DFT results

[GGA-PBE] In2GaAlS6 in P-6m2, #187: formation energy = -0.6 eV/atom
[GGA-PBEsol] Ni4TiPbO8 in F-43m, #216 (remark: not the ground state): shear modulus (Hill average) = 38.68 GPa, Young's modulus (Hill average) = 108.0 GPa, elastic constant C11 = 221.8 GPa, elastic constant C12 = 149.0 GPa, elastic constant C44 = 40.26 GPa, largest spin moment on one atom = 1.447 μB
[GGA-PBEsol] ordered InP0.5Sb0.5 in R3m, #160 (remark: without LO-TO splitting): highest zone-center phonon frequency = 293 cm-1
[LDA] NbMoN2 in P-3m1, #164, at 5 GPa: lattice constant a = 2.868 Å, lattice constant c = 11.12 Å, density = 9.092 g/cm³, mean distance to the nearest neighbour = 2.151 Å, shortest distance from Mo to its first shell of neighbours = 2.144 Å, longest distance from Mo to its first shell of neighbours = 2.156 Å
[revPBE] CsBa2AsCl2 in P-6m2, +2.25% uniaxial strain along [11-20]: theoretical band gap = 1.2 eV
[LAK] ordered TiSi0.75Ge0.25 in Fmmm, #69, +1.2% uniaxial strain along [001]: density of states within about 0.2 eV of the Fermi level = 0.550 states/eV per atom
[GFN1-xTB (tight binding)] Si5GeN8 in Pm, -1.2% uniaxial strain along [010]: mean electron effective mass = 0.89 m_e
[PET-OMAD-S (machine-learned potential)] Al3PAs2 in Imm2, #44: volume = 22 Å³/atom
[GLLB-SC] InAlB2N4 in Pm, #6: hole mass (harmonic mean over directions) = 0.713 m_e
[GGA-PBEsol] HfGe2SiO8 in Cmmm, #65, +3.6% uniaxial strain along [010]: lattice constant a = 6.247 Å, lattice constant b = 6.624 Å, lattice constant c = 5.830 Å, density = 6.606 g/cm³, mean distance to the nearest neighbour = 1.866 Å, shortest distance from Hf to its first shell of neighbours = 2.027 Å
[GGA-PBEsol] marcasite RuP2, at 4 GPa: theoretical band gap = 0.4 eV; vs experiment: RuP2 (Pnnm) at ambient pressure: band gap = 0.8 eV (298 K, handbook value)
[GGA-PBE] ZrSe2 in P42/nmc, #137: volume = 24 Å³/atom
[PET-OMAD-S (machine-learned potential)] In in R-3m, #166 (remark: doubtful: it relaxed to a cell whose proportions differ from the given one's by over 8%): shear modulus (Hill average) = 5.36 GPa, Young's modulus (Hill average) = 15.41 GPa, elastic constant C11 = 55.05 GPa, elastic constant C12 = 36.79 GPa, elastic constant C13 = 32.56 GPa, elastic constant C33 = 59.13 GPa; vs experiment: In (A6 (tetragonal), I4/mmm): shear modulus = 3.63 GPa; In (face-centred tetragonal, I4/mmm): Young's modulus = 11 GPa
[GGA-PBEsol] Li2TaPO6 in R3, #146: bulk modulus = 186 GPa
[GGA-PBE] ScInGa2O6 in R3, #146, -3.6% uniaxial strain along [1-100] (remark: doubtful): hole mass (harmonic mean over directions) = 1.808 m_e
[MACE-MPA-0 (machine-learned potential)] Ti4CrC5 in R-3m, #166, -1% biaxial strain in the (0001) plane: energy relative to the unstrained cell = 3.476 meV/atom, mean in-plane stress, positive in tension = -5.826 GPa